DFT results

We ran r²SCAN on Na3TbHfO5 [P4/nmm] and found that its theoretical density is 5.65 g/cm³ and its E_compound − E_competing phases is 318 meV/atom. When La2CuAlO6 [P21/c] is calculated with r2SCAN+U, the modulus of elasticity in shear is 63 GPa and the E-modulus is 165 GPa. We ran r²SCAN on Ba3RuP3 [P-1] and found that its theoretical density is 4.71 g/cm³, its E_compound − E_competing phases is 64 meV/atom, its crystal binding energy relative to isolated atoms is 4.36 eV atom⁻¹ and its total DOS at the Fermi energy is 0.29 per eV per atom. We ran r²SCAN on Ta2MnC [P63/mmc] and found that its calculated band gap E_g is 0.00 eV. We ran HSE on Zn2Ga2AlAs3S2 [R3m] and found that its calculated band gap E_g is 1.60 eV. When MnFe2Sb3 [P63/mcm] is calculated with r²SCAN (remark: not an altermagnet), the transport spin polarization for the optimal current direction is 0.00 %, the maximal altermagnetic spin-splitting energy is 0.00 eV and the average altermagnetic (AM) splitting of opposite-spin bands is 0.000 eV. We ran G0W0@r2SCAN, with r2SCAN's spin-orbit correction on MgZnTe2 [P-4m2] (light: 520, lifetime: 1, gap: G0W0, bands: semilocal) and found that its calculated band-gap energy (E_g) in the PV cell is 2.76 eV. When β-TeO2 [Pbca] is calculated with r2SCAN+rVV10, the average volume per atom is 15.2 A^3/atom. Experimentally, TeO2 (Pbca) has a volume of 15.36 Å³/atom (diffraction). When Ca4NiO5 [P4/nmm] is calculated with r2SCAN+U, the maximum local magnetic moment is 1.65 μB, the magnetic polarization J is 0.00 T and the energy by which FM order is favored over the best competing order is -61 meV per magnetic atom. We ran r²SCAN on the LaHg2 (10-11) surface [P6/mmm] and found that its surface energy per unit area is 0.72 J/m². When Sc2B [P42/mnm] is calculated with r²SCAN, the theoretical density is 2.85 g/cm³, the E_compound − E_competing phases is 285 meV/atom, the crystal binding energy relative to isolated atoms is 4.91 eV atom⁻¹ and the total DOS at the Fermi energy is 0.65 per eV per atom. When ScZrTa4C4 [R-3m] is calculated with r²SCAN, the bulk modulus K is 235 GPa. We ran r²SCAN on the (0001) surface of Li2Sc3AsS4 [R-3m] (remark: may be polar) and found that its surface energy per unit area is 1.09 J/m². When LiMgSc5V2N8 [P3m1] (double counting: fixed, bands: r2scan, kelvin: 600) is calculated with r2SCAN+DMFT at 600 K with a fixed double counting, the spectral weight on magnetic ions normalised to the total at the poorer edge of the DMFT energy gap, assigned 0 if there is no gap or a broad band sets it is 0.00 %. We ran r2SCAN+rVV10 on AuSn2SiAs3 [P1] and found that its theoretical density is 7.06 g/cm³, its E_compound − E_competing phases is 47 meV/atom, its crystal binding energy relative to isolated atoms is 3.61 eV atom⁻¹ and its total DOS at the Fermi energy is 0.20 per eV per atom. When NiPd5 [P-6m2] is calculated with r²SCAN, the average volume per atom is 14.4 A^3/atom. When Nb2V5Cu3 [P-3m1] is calculated with r²SCAN, the average volume per atom is 14.0 A^3/atom. We ran r²SCAN on LiV4Co2B12 [Immm] and found that its bulk modulus K is 273 GPa. We ran r2SCAN+U on Zn3MnO4 [P3m1] and found that its maximum local magnetic moment is 3.96 μB, its magnetic polarization J is 0.00 T and its energy by which FM order is favored over the best competing order is -125 meV per magnetic atom. When Ti2NbO5 [Pmn21] is calculated with r2SCAN+U, the net magnetic moment μ is 0.00 μB per atom. When TiRu2P3 [P21/c] (without spin polarization) is calculated with r2SCAN+rVV10, the theoretical density is 6.74 g/cm³ and the crystal binding energy relative to isolated atoms is 5.58 eV atom⁻¹. When YCuS2 [I-42d] is calculated with r²SCAN, the net magnetic moment μ is 0.00 μB per atom. We ran r²SCAN on ZrNb3Fe8 [P-3m1] and found that its net magnetic moment μ is 1.41 μB per atom. We ran r²SCAN on TiGa3Si2 [Cmc21] and found that its E_f is -0.20 eV atom⁻¹. When La3Hf4N4 [P-3m1] is calculated with r²SCAN (remark: the magnetic order is undecided), the maximum local magnetic moment is 0.14 μB, the magnetic polarization J is 0.01 T, the modulus of the electron spin polarization P(E_F) is 2 % and the energy by which FM order is favored over the best competing order is -1.8 meV per magnetic atom. We ran self-consistent phonons (a learned potential corrected by r2SCAN+U+rVV10, on DFT's structure as the potential relaxed it when warm) on Cu9Si12CO32F6 [P-1] (temperature: 300) and found that its static ω_min in the supercell (SCPH, 300 K, r2SCAN+U-corrected MLIP) is 54 cm-1, its static ω of the softest unit-cell-doubling mode (SCPH, T = 300 K, ML potential corrected to r2SCAN+U) is 54 cm-1, its SCPH-renormalized static frequency of the softest optical phonon at q = 0 and T = 300 K in an ML potential corrected to r2SCAN+U is 68 cm-1, its lattice anharmonicity σ with thermal and zero-point fluctuations at 300 K (SCPH, potential corrected to r2SCAN+U) is 0.23, its average atomic volume V_at at 300 K within SCPH (MLFF corrected to r2SCAN+U) is 12.64 A^3/atom and its F_vib at 300 K (SCPH, r2SCAN+U-corrected MLIP) is 66.3 meV/atom. When the cubic perovskite LaCuO3 (310) surface is calculated with r²SCAN (remark: perhaps lowered by a distortion), the surface energy per unit area is 1.41 J/m². When NiS2 [Pnnm] is calculated with r²SCAN, the net magnetic moment μ is 0.00 μB per atom. When Ca2MnGeO6 [P21/c] is calculated with r²SCAN (remark: the magnetic order is undecided), the maximum local magnetic moment is 2.49 μB, the magnetic polarization J is 0.34 T and the energy by which FM order is favored over the best competing order is 0.0 meV per magnetic atom. When the NaBiAlOsO6 (01-15) surface [R3] is calculated with r²SCAN (remark: may be polar), the surface energy per unit area is 1.01 J/m². When FeIn2Se3S [R3m] is calculated with r2SCAN+rVV10, the calculated band gap E_g is 0.43 eV. When Fe7(BF4)F20 [P1] is calculated with derived from the RPA on the spins' coupling (on r2SCAN+U's orbitals), the unsigned energy separation between parallel spin alignment and the most energetically favourable other spin arrangement (RPA) is 86 meV per magnetic atom.